DFT results

Rh3Fe (P6_3/mmc) by TM (remark: not the ground state; doubtful: it includes the strain energy of another functional's geometry) → ΔH_f -0.03 eV per atom
TiW2O6 (P-6m2) by MS1 (remark: doubtful: it includes the strain energy of another functional's geometry) → ΔH_f -2.08 eV per atom
Ba2IrPtIn4 (Amm2) by DFT-r2SCAN → ΔH_f -0.65 eV per atom
Pt6TiAl (P4/mmm) by DFT-PBEsol → ΔH_f -0.81 eV per atom
Pt3Nb (I4/mmm) by DFT-HSE06 (remark: doubtful: it includes the strain energy of another functional's geometry) → ΔH_f -0.81 eV per atom
InCdSbS (R3m) by WC (remark: doubtful: it includes the strain energy of another functional's geometry) → ΔH_f -0.29 eV per atom
In7N3Sb2As2 (P1) by DFT-r2SCAN → ΔH_f -0.07 eV per atom
AlGaMgSe2TeS (P1), P1 ordering, 50% unlike pairs by DFT-HSE06 → ΔH_f -0.95 eV per atom
Al4Au3Ru (P4/mmm) by DFT-r2SCAN → ΔH_f -0.37 eV per atom
Ti4RuPt (P4/mmm) by DFT-PBEsol → ΔH_f -0.62 eV per atom
In2Ni2LaMg (P-3m1) by MACE-MPA-0 (machine-learned potential) → ΔH_f -0.30 eV per atom
AlCo2Ta2P (I-42d) by SevenNet-0 (machine-learned potential) → ΔH_f -0.45 eV per atom
Ag4PbCaGe2S8 (P222) by vdW-DF2 (remark: doubtful: it includes the strain energy of another functional's geometry) → ΔH_f -0.60 eV per atom
Zn2Cu4SiGeS4Te4 (Amm2) by BLYP+D3(BJ) (remark: doubtful: it includes the strain energy of another functional's geometry) → ΔH_f -0.23 eV per atom
ScSb (Pm-3m) by DFT-HSE06 (remark: doubtful: it includes the strain energy of another functional's geometry) → ΔH_f -0.68 eV per atom; vs lab value: ScSb (Fm-3m): formation enthalpy = -224 kJ/mol, or -1.161 eV/atom (298 K, direct synthesis calorimetry)
Sn2Zn2GeO8 (C2/m) by MACE-MPA-0+D3(BJ) (machine-learned potential) → ΔH_f -1.69 eV per atom